DFT results

Crystal, Space group, System, Method, Remark, Result, expt.
IrRu, P-3m1, "(0001)-plane biaxial strain: -3%, cell clamped out of plane", SCAN, "doubtful: the average over energy may be far from the value at the Fermi level itself, and can even change the other way", density of states within about 0.2 eV of the Fermi level 0.753 states/eV per atom, -
NiPd2, P-3m1, -, PET-OMat-S (machine-learned potential), -, elastic constant C44 58.26 GPa; Poisson's ratio (Hill average) 0.344; longitudinal speed of sound in a polycrystal 4.804 km/s; transverse speed of sound in a polycrystal 2.340 km/s; elastic Debye temperature 325.0 K, -
Ga3InLa4O12, P-1, -, r2SCAN, -, elastic Debye temperature 475.3 K, -
GaInP2, P3m1, "biaxial ε∥ = +0.75%, (0001) plane", GLLB-SC, -, theoretical smallest direct gap 1.269 eV, "unstrained GaInP2 (alloy, F-43m): band gap = 1.9 eV (295 K)"
Co3Pd5, P4/mmm, -, PBEsol, -, density of states within about 0.2 eV of the Fermi level 1.048 states/eV per atom; spin polarisation near the Fermi level -69.78 %; largest spin moment on one atom 1.968 μB; magnetocrystalline anisotropy (positive for an easy axis) -0.063 meV/atom; magnetocrystalline anisotropy per volume (positive for an easy axis) -0.766 MJ/m³; orbital moment of the most magnetic element 0.100 μB, -
PuSi3, P4/mmm, -, MACE-MPA-0 (machine-learned potential), -, volume 16.4 Å³ per atom, -
AsAu5Ni, P4/mmm, -, PBEsol, -, energy of formation 0.15 eV per atom, -
MnPbSn, Ima2, -, r2SCAN, doubtful: it includes the strain energy of another functional's geometry, energy of formation 0.14 eV per atom, -
Zr2MnZn, P4/mmm, at 7.5 GPa, LDA, -, volume 15.5 Å³ per atom, -
Au6Rb2SiSn, R3m, -, WC, doubtful: it includes the strain energy of another functional's geometry, energy of formation -0.19 eV per atom, -
Ca2In3MnS8, R-3m, -, LDA, -, theoretical band gap 0.00 eV, -
Cu2HfScSi2, P2_1/m, "biaxial ε∥ = -2.4%, (100) plane", r2SCAN, -, lattice constant a 6.587 Å; lattice constant b 3.832 Å; lattice constant c 7.029 Å; density 7.614 g/cm³; mean distance to the nearest neighbour 2.458 Å; shortest distance from Cu to its first shell of neighbours 2.317 Å, -
"CaTi2O4-type iron(II,III) oxide", -, at 10 GPa, PBEsol, not the ground state; doubtful, volume 8.4 Å³ per atom, Fe3O4 (Fd-3m) at ambient pressure: volume = 10.58 Å³/atom (diffraction)
AgEuFTe, P4/nmm, -, r2SCAN, -, largest spin moment on one atom 6.573 μB, -
iron(II) bromide, C2/m, cell parameters taken from MnBr2, HSE06, -, net moment 0.00 μB per atom, "unstrained FeBr2 (P-3m1): saturation moment per atom = 1.416 μB (in a saturating field, 4.2 K, magnetization above the metamagnetic transition at 3.15 T)"
Co2Ag3Al3, P4/mmm, at 10 GPa, r2SCAN+rVV10, doubtful, orbital moment of the most magnetic element 0.033 μB, -
Ta5Mn4Co, P4/mmm, -, HSE06, -, volume 14.2 Å³ per atom, -
Co2Ga2IrMn2Pd, P-4m2, at 2 GPa, PBEsol, -, theoretical band gap 0.00 eV, -
Ba2In6Cd, P-3m1, -, MACE-MPA-0 (machine-learned potential), -, lowest optical phonon at the zone centre (negative if imaginary) 34.65 cm⁻¹, -
Ag3H2S, Immm, -, vdW-DF-cx, doubtful: it relaxed to a cell whose proportions differ from the given one's by over 8%, volume 13.5 Å³ per atom, -
Ni2PtRu6, P-3m1, at 3 GPa, r2SCAN+SOC, -, density of states within about 0.2 eV of the Fermi level 1.220 states/eV per atom, -
S3Se2TeTi3, P3m1, -, LDA, doubtful: it includes the strain energy of another functional's geometry, energy of formation -1.09 eV per atom, -
Ag3Ni, P4/mmm, -, r2SCAN, -, energy of formation 0.17 eV per atom, -
BaCuP2Sr, Cmc2_1, "(001)-plane biaxial strain: +2%, cell clamped out of plane", r2SCAN, -, mean distance to the nearest neighbour 2.658 Å; shortest distance from Sr to its first shell of neighbours 3.118 Å; longest distance from Sr to its first shell of neighbours 3.422 Å, -